crystal & symmetry & system & method & remark & result & experiment \\
\hline
NbO₆Pb₂Ti & R3m & - & SevenNet-l3i5 (machine-learned potential) & - & enthalpy of formation -2.1 eV/atom & - \\
GeSb₂Te₄ & - & nanosheet & PBEsol & doubtful & valence band maximum below the vacuum level 4.6 eV & - \\
AlMoTi & P3m1 & - & revTPSS & - & theoretical band gap Eg 0.0 eV & - \\
Mo₂NbTi & Imm2 & - & SCAN & - & DOS within ~0.2 eV of EF 0.807 states/eV per atom; Fermi-surface average of vF 4.373 10⁵ m/s & - \\
CsTi2P2 & I4/mmm & - & PBE & doubtful: it includes the strain energy of another functional's geometry & enthalpy of formation -0.8 eV/atom & - \\
wurtzite AlSb & - & - & GLLB-SC & - & hole effective mass mh* harmonically averaged over directions 0.263 m0 & AlSb (F-43m): hole mass = 0.4 m_e \\
SnSiO4 & Cmmm & on the lattice of SnGeO4 & PBE & without LO-TO splitting & highest Γ-point phonon frequency 704 1/cm & - \\
O₆PbSrTi₂ & P4/mmm & - & r2SCAN & - & mean atomic volume 12 Å^3/atom & - \\
L12 Pt₃Ti & Pm-3m & - & PBEsol & - & crystallographic density Dx 17.75 g cm⁻³; mean NN distance 2.756 angstrom; cell parameter a 3.898 angstrom; ⟨dNN⟩ (Ti site, 12-fold coordination) 2.756 angstrom & a = 3.916 Å (L1_2) \\
Ga₃InS₂Se₂ & P3m1 & (0001) in-plane biaxial strain of -2.25% & PBE+D3(BJ) & - & strain energy Es 9.248 meV per atom; avg. in-plane stress (+ = tension) -2.717 GPa & - \\
O₆SeW & P4cc & - & PBEsol & - & enthalpy of formation -1.2 eV/atom & - \\
Sc2O3 & R-3 & at 4 GPa & r2SCAN & - & crystallographic density Dx 3.787 g cm⁻³; mean NN distance 2.049 angstrom; minimum pair distance r_min around Sc sites 2.035 angstrom & Sc2O3 (cubic, Ia-3) at ambient pressure: density = 3860 kg/m³, or 3.86 g/cm³ \\
A15 Nb₃Sb & - & uniaxial strain ε = +2% along [110] & PBE & doubtful & DOS within ~0.2 eV of EF 0.499 states/eV per atom & - \\
BiNaO₆Ti₂ & P4/mmm & - & MACE-MPA-0 (machine-learned potential) & - & elastic tensor component C44 78.10 GPa; νH 0.288; polycrystalline longitudinal sound velocity 6.927 km s⁻¹; polycrystalline transverse sound velocity 3.777 km s⁻¹; elastic Debye temperature θD 549.4 K & - \\
ZrS2 & - & sheet & SevenNet-l3i5 (machine-learned potential) & - & minimum optical phonon frequency ω_min at the Γ point (imaginary modes negative) 156.0 1/cm & - \\
Al4SbAs3 & P-43m & - & HSE06@PBE & - & theoretical band gap Eg 1.3 eV & - \\
rocksalt MgS & Fm-3m & - & HSE06 & - & theoretical band gap Eg 3.8 eV & - \\
NiPbS₂ & P-3m1 & - & MACE-MPA-0 (machine-learned potential) & doubtful: it relaxed to a cell whose proportions differ from the given one's by over 8% & bulk modulus B0 67 GPa & - \\
BAl3P2As2 & P3m1 & - & r²SCAN+D3(BJ) & - & minimum optical phonon frequency ω_min at the Γ point (imaginary modes negative) 70.89 1/cm & - \\
SbO & Pm-3m & - & MACE-MPA-0 (machine-learned potential) & - & Hill shear modulus 28.31 GPa; modulus of elasticity (Hill average) 78.75 GPa; elastic tensor component C11 181.0 GPa; elastic tensor component C12 90.07 GPa; elastic tensor component C44 20.41 GPa; νH 0.391 & - \\
WS3 & P6/mmm & - & PBEsol & - & DOS within ~0.4 eV of EF 0.523 states/eV per atom & - \\
Fe₁₃Mn₃ & P4/mmm & (001) in-plane biaxial strain of +1.5% & PBEsol & - & mean atomic volume 11 Å^3/atom & - \\
AsCu₂Mn₂Sb & P4mm & uniaxial ε_[001] = +2.4%, ε⊥ = 0 & LDA & not the ground state & net magnetic moment μ 1.3 μB per atom & - \\
CuIn₂ & Fm-3m & cell parameters taken from AuIn₂ & r2SCAN & - & theoretical band gap Eg 0.0 eV & - \\
NbO₆Pb₂Zr & P4/mmm & - & MACE-MPA-0 (machine-learned potential) & - & minimum optical phonon frequency ω_min at the Γ point (imaginary modes negative) -123.3 1/cm & - \\
ReS₄W & P-6m2 & - & PBE+D3(BJ) & - & mean atomic volume 17 Å^3/atom & - \\
InSb & Immm & -1.5% (100) biaxial strain, out-of-plane dimension fixed & PBEsol & - & DOS within ~0.2 eV of EF 0.392 states/eV per atom; Fermi-surface average of vF 12.74 10⁵ m/s; strain energy Es 6.459 meV per atom; avg. in-plane stress (+ = tension) -2.119 GPa & - \\
BiCe₂O₂ & I4/mmm & (100) in-plane biaxial strain of -3% & PET-OMat-S (machine-learned potential) & - & mean atomic volume 20 Å^3/atom & unstrained BiCe2O2 (I4/mmm): volume = 22.35 Å³/atom (diffraction) \\
Al₃As₄Ga & P-43m & +4.5% (111) biaxial strain, out-of-plane dimension fixed & r2SCAN & doubtful: it includes the strain energy of another functional's geometry & strain energy Es 78.07 meV per atom & - \\
O₃PbSe & - & nanosheet & PBEsol & - & valence band maximum below the vacuum level 6.0 eV & - \\
beta-N₄Si₃ & - & input structure in space group P63/m & revPBE & doubtful: it includes the strain energy of another functional's geometry & enthalpy of formation -0.8 eV/atom & formation enthalpy = -828 kJ/mol (powder, 298.15 K, fluorine combustion calorimetry) \\
PbZrO3 & P4mm & - & HSE06@PBE & - & theoretical band gap Eg 3.2 eV & - \\